HSE06 hybrid DFT predicts that triclinic C20H16N4O4 (P-1) has a calculated VBM–CBM gap of 2.96 eV.

r²SCAN+rVV10 predicts that monoclinic Th4GeAsSe2 (P2/m) has a calculated VBM–CBM gap of 0.00 eV.

HSE06 hybrid DFT predicts that monoclinic C8H4KNO2 (P21/c) has a calculated VBM–CBM gap of 3.81 eV.

HSE06 hybrid DFT predicts that hexagonal BaI2 (P-62m) has a calculated VBM–CBM gap of 3.88 eV.

r2SCAN meta-GGA predicts that Ba3CaPd8 (R3m) has a calculated VBM–CBM gap of 0.00 eV.

HSE06 hybrid DFT predicts that Ru2TiSi (Fm-3m) has a calculated VBM–CBM gap of 0.73 eV. Experiment gives it a band gap of 0.24 eV (polycrystal).

HSE06 hybrid DFT predicts that triclinic AgV4O10 (P1) has a calculated VBM–CBM gap of 1.50 eV.

HSE06 hybrid DFT gives monoclinic TlPuBr4 (C2/m) a calculated VBM–CBM gap of 2.91 eV.

HSE06 hybrid DFT gives rhombohedral Ba2SrWO6 (R-3) a calculated VBM–CBM gap of 4.46 eV.

HSE06 hybrid DFT predicts that Ba3AcMn2O8 (Amm2) has a calculated VBM–CBM gap of 0.00 eV.

GW (G0W0@r²SCAN) predicts that cubic MgCd3S4 (P-43m) has a calculated VBM–CBM gap of 3.11 eV.

r2SCAN meta-GGA predicts that orthorhombic ScMgZr2 (Pmm2) has a calculated VBM–CBM gap of 0.00 eV.

HSE06 hybrid DFT predicts that Na3LiCe2O6 (C2/m) has a calculated VBM–CBM gap of 4.32 eV.

HSE06 hybrid DFT gives trigonal AsSe (P-3m1) a calculated VBM–CBM gap of 0.06 eV. As measured, AsSe (amorphous) has an optical gap of 1.55 eV (298 K, glass; edge at 15% transmission, 0.178 cm thick (absorption about 8 cm-1), optical transmission).

r2SCAN meta-GGA predicts that trigonal Sc3Ni4Sn2 (P-3m1) has a calculated VBM–CBM gap of 0.00 eV.

HSE06 hybrid DFT gives EuC2O2N2 (R3c) a calculated VBM–CBM gap of 2.17 eV.